Relaxed structures from a DFT study of Ca on Ge's site in GeSe2 (I-42d)

They can include metastable forms and reference structures, such as a clean host or a free molecule. Learned potentials proposed many of the starting structures, and made any amorphous part.

A periodic cell (CaGe15Se32, charge -2), relaxed in HSE06:
48
Lattice="-11.5864 0 0 0 -11.5864 0 -5.7932 -5.7932 9.6418" pbc="T T T"
Ge -5.787 -11.584 0.041
Se -9.832 -9.816 1.236
Se -7.218 -7.272 1.171
Se -1.343 -7.253 1.245
Se -10.266 -4.357 1.234
Se -4.359 -4.318 1.159
Se -1.755 -1.736 1.199
Se -4.379 -10.157 1.297
Se -7.202 -1.459 1.253
Ge -5.794 -8.664 2.449
Ge -11.343 -8.61 2.407
Ge -11.854 -2.971 2.372
Ge -5.79 -2.928 2.433
Se -10.285 -13.091 3.427
Se -12.891 -10.086 3.486
Se -4.261 -7.261 3.565
Se -7.318 -4.329 3.557
Se -4.426 -13.163 3.795
Se -7.171 -10.014 3.804
Se -10.114 -7.129 3.798
Se -13.079 -4.448 3.772
Ge -14.364 -8.718 4.718
Ge -8.808 -2.857 4.683
Ge -8.663 -8.571 4.942
Ge -14.528 -3.021 4.938
Se -7.363 -12.951 5.816
Se -4.233 -10.196 5.859
Se -12.914 -7.265 5.854
Se -10.242 -4.293 5.851
Se -13.06 -13.111 6.061
Se -10.128 -10.059 6.08
Se -7.294 -7.098 6.175
Se -4.292 -4.501 6.19
Ge -14.466 -11.592 7.193
Ge -8.723 -11.601 7.184
Ge -8.757 -5.523 7.238
Ge -14.387 -6.038 7.255
Se -13.013 -16.038 8.399
Se -7.537 -15.601 8.398
Se -15.934 -13.008 8.37
Se -7.241 -10.202 8.363
Se -10.127 -7.105 8.394
Se -10.109 -13.026 8.469
Se -13.06 -10.172 8.459
Se -15.588 -7.532 8.456
Ca -5.786 -17.356 9.631
Ge -11.582 -11.592 9.636
Ge -5.8 -11.605 9.607

A periodic cell (CaGe15Se32, charge -1, net moment 1 μB), relaxed in HSE06:
48
Lattice="-11.5864 0 0 0 -11.5864 0 -5.7932 -5.7932 9.6418" pbc="T T T"
Ca -11.703 -11.553 0.36
Se -7.243 -7.287 1.109
Se -4.37 -4.388 1.101
Se -4.392 -10.128 1.224
Se -10.221 -4.326 1.204
Se -7.193 -1.44 1.21
Se -9.843 -9.746 1.261
Se -1.355 -7.192 1.265
Se -1.88 -2.043 1.303
Ge -5.742 -2.908 2.325
Ge -5.809 -8.651 2.402
Ge -11.346 -8.533 2.44
Ge -11.787 -3.141 2.523
Se -4.067 -13.198 3.473
Se -10.313 -13.115 3.468
Se -12.864 -10.049 3.517
Se -4.27 -7.259 3.529
Se -7.195 -4.255 3.596
Se -7.198 -9.982 3.757
Se -10.156 -7.056 3.854
Se -13.002 -4.602 3.912
Ge -8.73 -14.406 4.718
Ge -2.858 -8.745 4.72
Ge -8.658 -8.519 4.919
Ge -14.444 -3.083 4.963
Se -7.291 -12.896 5.816
Se -4.307 -10.259 5.819
Se -10.146 -4.26 5.893
Se -13.034 -13.089 6.032
Se -10.107 -10.034 6.049
Se -13.047 -7.311 5.951
Se -7.243 -7.112 6.166
Se -4.358 -4.419 6.171
Ge -14.495 -11.608 7.158
Ge -8.679 -11.523 7.173
Ge -14.532 -6.014 7.295
Ge -8.666 -5.531 7.258
Se -7.148 -10.146 8.342
Se -13.068 -16.037 8.357
Se -7.417 -15.642 8.429
Se -15.932 -13.029 8.374
Se -10.053 -12.992 8.416
Se -13.083 -10.178 8.402
Se -10.103 -7.091 8.378
Se -15.804 -7.443 8.514
Ge -11.592 -17.351 9.617
Ge -11.613 -11.621 9.564
Ge -5.776 -11.609 9.607

A periodic cell (CaGe15Se32), relaxed in DD-RSH-CAM:
48
Lattice="-11.5864 0 0 0 -11.5864 0 -5.7932 -5.7932 9.6418" pbc="T T T"
Ge -11.605 -5.798 0.055
Ge -5.752 -11.576 0.17
Ge -5.798 -5.808 0.203
Se -0.918 -0.768 0.944
Se -10.739 -10.781 0.979
Se -10.186 -4.247 1.147
Se -1.445 -7.318 1.195
Se -4.352 -10.15 1.424
Se -7.213 -7.288 1.389
Se -4.37 -4.351 1.394
Se -7.184 -1.418 1.385
Ge -11.501 -2.581 2.225
Ge -11.717 -8.969 2.287
Ge -5.808 -8.748 2.614
Ge -5.766 -2.852 2.582
Se -10.072 -7.615 3.295
Se -13.077 -3.957 3.307
Se -10.008 -12.93 3.548
Se -13.139 -10.221 3.656
Se -4.419 -12.95 3.831
Se -4.372 -7.299 3.805
Se -7.217 -4.284 3.765
Se -7.177 -10.238 3.854
Ge -14.375 -14.298 4.833
Ge -8.794 -8.866 4.836
Ge -8.827 -2.913 4.832
Ge -14.388 -8.681 4.924
Se -12.711 -7.215 5.686
Se -10.457 -4.387 5.656
Se -7.649 -7.055 5.895
Se -3.898 -4.519 5.921
Se -7.444 -13.041 6.074
Se -4.206 -10.164 6.139
Se -12.931 -13.042 6.193
Se -10.252 -10.124 6.183
Ge -13.992 -5.932 7.197
Ge -9.123 -5.617 7.182
Ge -8.801 -11.594 7.34
Ge -14.401 -11.599 7.37
Ca -5.782 -5.782 7.754
Se -7.897 -15.752 8.427
Se -15.234 -7.381 8.423
Se -12.838 -15.923 8.494
Se -15.917 -13.009 8.519
Se -7.262 -10.188 8.471
Se -10.24 -7.226 8.502
Se -10.146 -13.018 8.636
Se -13.02 -10.174 8.637

A periodic cell (CaGe15Se32, charge -1, net moment 1 μB), relaxed in DD-RSH-CAM:
48
Lattice="-11.5864 0 0 0 -11.5864 0 -5.7932 -5.7932 9.6418" pbc="T T T"
Ge -5.793 -11.589 0.013
Ca -11.586 -11.578 0.214
Se -7.204 -7.276 1.137
Se -4.375 -4.326 1.132
Se -1.342 -7.289 1.226
Se -10.269 -4.373 1.231
Se -1.805 -1.845 1.237
Se -7.208 -1.458 1.224
Se -4.374 -10.181 1.275
Se -9.803 -9.722 1.256
Ge -5.777 -8.657 2.412
Ge -11.852 -3.052 2.421
Ge -5.803 -2.934 2.398
Ge -11.341 -8.557 2.47
Se -10.333 -13.11 3.445
Se -12.856 -10.084 3.509
Se -7.319 -4.321 3.547
Se -4.256 -7.271 3.555
Se -4.383 -13.184 3.728
Se -7.219 -9.995 3.725
Se -10.122 -7.075 3.843
Se -13.087 -4.514 3.806
Ge -14.381 -8.735 4.721
Ge -8.791 -2.844 4.679
Ge -8.654 -8.54 4.935
Ge -14.541 -3.054 4.934
Se -7.344 -12.949 5.813
Se -4.249 -10.214 5.845
Se -12.963 -7.286 5.895
Se -10.21 -4.266 5.885
Se -13.085 -13.134 6.047
Se -10.105 -10.051 6.048
Se -7.26 -7.103 6.176
Se -4.329 -4.505 6.184
Ge -14.485 -11.613 7.176
Ge -8.71 -11.583 7.169
Ge -8.735 -5.543 7.233
Ge -14.439 -6.036 7.274
Se -13.027 -16.047 8.382
Se -7.481 -15.641 8.431
Se -15.962 -13.022 8.355
Se -10.11 -13.012 8.423
Se -13.08 -10.186 8.429
Se -7.228 -10.195 8.364
Se -10.103 -7.109 8.394
Se -15.67 -7.497 8.491
Ge -11.589 -11.591 9.598
Ge -5.807 -11.615 9.602

A periodic cell (CaGe15Se32, charge -2), relaxed in DD-RSH-CAM:
48
Lattice="-11.5864 0 0 0 -11.5864 0 -5.7932 -5.7932 9.6418" pbc="T T T"
Ge -5.788 -11.584 0.033
Se -9.84 -9.819 1.243
Se -7.207 -7.272 1.172
Se -1.335 -7.252 1.242
Se -10.273 -4.358 1.234
Se -4.37 -4.32 1.162
Se -1.748 -1.738 1.204
Se -7.193 -1.46 1.25
Se -4.391 -10.158 1.295
Ge -11.343 -8.608 2.412
Ge -11.852 -2.974 2.378
Ge -5.792 -2.927 2.438
Ge -5.791 -8.663 2.455
Se -10.287 -13.096 3.431
Se -12.89 -10.082 3.487
Se -4.26 -7.26 3.568
Se -7.319 -4.328 3.558
Se -4.427 -13.163 3.796
Se -7.169 -10.013 3.803
Se -10.115 -7.126 3.798
Se -13.077 -4.451 3.773
Ge -14.364 -8.718 4.715
Ge -8.808 -2.858 4.682
Ge -8.663 -8.57 4.934
Ge -14.526 -3.021 4.93
Se -7.373 -12.951 5.819
Se -10.238 -4.293 5.85
Se -4.224 -10.196 5.86
Se -12.921 -7.266 5.853
Se -13.07 -13.113 6.062
Se -10.118 -10.057 6.079
Se -7.307 -7.097 6.172
Se -4.279 -4.501 6.186
Ge -14.467 -11.593 7.198
Ge -8.722 -11.598 7.189
Ge -8.762 -5.524 7.239
Ge -14.382 -6.036 7.258
Se -13.015 -16.035 8.401
Se -7.538 -15.607 8.393
Se -15.933 -13.009 8.371
Se -7.241 -10.199 8.365
Se -10.125 -7.107 8.397
Se -10.11 -13.024 8.465
Se -13.06 -10.174 8.458
Se -15.588 -7.527 8.453
Ca -5.787 -17.357 9.63
Ge -11.582 -11.592 9.631
Ge -5.8 -11.604 9.601

A periodic cell (CaGe15Se32, charge -1, net moment 1 μB), relaxed in DD-RSH-CAM:
48
Lattice="-11.5864 0 0 0 -11.5864 0 -5.7932 -5.7932 9.6418" pbc="T T T"
Ca -11.702 -11.552 0.357
Se -7.235 -7.286 1.108
Se -4.378 -4.387 1.101
Se -4.402 -10.126 1.226
Se -10.227 -4.326 1.203
Se -7.188 -1.44 1.21
Se -9.848 -9.742 1.27
Se -1.352 -7.189 1.261
Se -1.875 -2.046 1.307
Ge -5.741 -2.906 2.326
Ge -5.808 -8.647 2.407
Ge -11.352 -8.53 2.442
Ge -11.784 -3.144 2.529
Se -4.063 -13.206 3.474
Se -10.315 -13.118 3.471
Se -12.863 -10.05 3.516
Se -4.269 -7.261 3.534
Se -7.194 -4.247 3.597
Se -7.198 -9.977 3.757
Se -10.154 -7.063 3.853
Se -12.999 -4.602 3.914
Ge -8.731 -14.404 4.718
Ge -2.855 -8.745 4.718
Ge -8.655 -8.517 4.919
Ge -14.442 -3.087 4.963
Se -7.299 -12.894 5.817
Se -4.3 -10.256 5.818
Se -10.142 -4.259 5.891
Se -13.042 -13.09 6.033
Se -10.102 -10.031 6.047
Se -13.057 -7.311 5.955
Se -7.247 -7.11 6.167
Se -4.358 -4.42 6.166
Ge -14.495 -11.606 7.158
Ge -8.682 -11.522 7.173
Ge -14.533 -6.009 7.294
Ge -8.671 -5.532 7.256
Se -7.15 -10.153 8.343
Se -13.068 -16.043 8.362
Se -7.42 -15.646 8.423
Se -15.93 -13.024 8.372
Se -10.053 -12.992 8.412
Se -13.081 -10.184 8.403
Se -10.102 -7.09 8.377
Se -15.802 -7.439 8.509
Ge -11.59 -17.354 9.617
Ge -11.61 -11.623 9.561
Ge -5.774 -11.609 9.604

A periodic cell (CaGe15Se32, charge -1, net moment 1 μB), relaxed in r2SCAN+rVV10 with forces of up to 0.10 eV/Å left:
48
Lattice="-11.5864 0 0 0 -11.5864 0 -5.7932 -5.7932 9.6418" pbc="T T T"
Ge -5.787 -5.791 0.039
Ge -5.779 -11.583 0.062
Se -9.854 -9.916 1.21
Se -7.222 -7.29 1.196
Se -4.348 -4.312 1.213
Se -1.717 -1.67 1.168
Se -4.341 -10.18 1.32
Se -1.362 -7.272 1.259
Se -10.249 -4.355 1.252
Se -7.211 -1.43 1.298
Ge -11.362 -8.678 2.388
Ge -11.823 -2.93 2.379
Ge -5.776 -8.679 2.466
Ge -5.794 -2.913 2.474
Se -10.259 -13.035 3.439
Se -12.904 -10.157 3.494
Se -4.255 -7.255 3.586
Se -7.31 -4.338 3.597
Se -10.085 -7.17 3.73
Se -13.1 -4.418 3.741
Se -4.417 -13.114 3.813
Se -7.154 -10.056 3.814
Ge -14.349 -8.735 4.717
Ge -8.829 -2.864 4.699
Ge -8.638 -8.589 4.939
Ge -14.535 -2.995 4.961
Se -12.86 -7.28 5.835
Se -10.313 -4.306 5.828
Se -7.356 -13.01 5.895
Se -4.234 -10.175 5.918
Se -13.038 -13.114 6.099
Se -10.134 -10.076 6.058
Se -7.269 -7.062 6.159
Se -4.297 -4.539 6.188
Ge -14.454 -11.591 7.234
Ge -8.73 -11.59 7.216
Ge -14.325 -6.036 7.238
Ge -8.818 -5.542 7.197
Se -12.991 -16.019 8.406
Se -7.653 -15.547 8.379
Se -15.947 -13.026 8.39
Se -7.23 -10.173 8.376
Se -15.475 -7.592 8.445
Se -10.126 -7.133 8.415
Se -10.111 -13.026 8.5
Se -13.056 -10.157 8.505
Ca -5.777 -5.77 9.356
Ge -5.809 -11.607 9.629
